Computed values

LiCo₆P₄ in #187, (101̄0)-plane biaxial strain: +4.5%
functional: GGA-PBE
volume: 11.9 Å³/atom

trigonal Te in P3121
functional: PBE+D4
volume: 32.0 Å³/atom
measured: volume = 34.00 Å³/atom (diffraction)

TaSbO5 in Pm
functional: HSE06@PBE
theoretical smallest direct gap: 3.374 eV

sinoite (Si₂N₂O), (010)-plane biaxial strain: -2%
functional: r²SCAN
remark: without LO-TO splitting
highest zone-center phonon: 1108 cm-1

Fe₆GaSn in #123, at 10 GPa
functional: GGA-PBE
magnetic moment: 1.67 μB/atom

ordered In₀.₅Ga₀.₅Se, atomically thin sheet, biaxial strain ε∥ = +4.8%
functional: HSE06@PBE
electron affinity: 4.68 eV

Cu3PdN in Pm-3m
functional: GGA-PBEsol
volume: 11.2 Å³/atom

K₂MgHfO₄ in #12
functional: GGA-PBE
electron effective mass: 0.81 m_e

ZrPtSi2 in Pmma
functional: PET-OMat-S (machine-learned potential)
shear modulus (Hill average): 56.78 GPa
Young's modulus (Hill average): 148.8 GPa
highest zone-centre vibration of the computed cell: 376.5 cm⁻¹
Poisson's ratio (Hill average): 0.310
longitudinal speed of sound in a polycrystal: 4.909 km/s
transverse speed of sound in a polycrystal: 2.577 km/s

ordered Zr₀.₅Ti₀.₅Si₀.₅Ge₀.₅ in #6, (001)-plane biaxial strain: -0.75%
functional: GGA-PBEsol
theoretical band gap: 0.00 eV

ZnSiN₂ in #156
functional: GW (G0W0 from PBE)
theoretical smallest direct gap: 1.740 eV

cubic antiperovskite Fe₃ZnC, (001)-plane biaxial strain: +0.8%
functional: GGA-PBEsol
density of states within about 0.2 eV of the Fermi level: 0.696 states/eV per atom
spin polarisation near the Fermi level: -73.23 %
largest spin moment on one atom: 1.459 μB
energy relative to the unstrained cell: 2.108 meV/atom
mean in-plane stress, positive in tension: 4.032 GPa

paraelectric LiNbO₃ in #167, (0001)-plane biaxial strain: -1.5%
functional: DFT-LDA
volume: 10.1 Å³/atom
measured: unstrained LiNbO3 (R-3c): volume = 10.29 Å³/atom (diffraction)

Sn3Ge3N8 in Pm
functional: GGA-PBE
theoretical smallest direct gap: 0.537 eV

La2FeCoSi2 in P-4m2, -1.5% biaxial strain in the (100) plane
functional: r²SCAN
density of states within about 0.2 eV of the Fermi level: 0.484 states/eV per atom

TiTaGe2Si2 in F222, -2.25% uniaxial strain along [100], other dimensions held
functional: r²SCAN
mean distance to the nearest neighbour: 2.558 Å
shortest distance from Si to its first shell of neighbours: 2.537 Å
longest distance from Si to its first shell of neighbours: 3.313 Å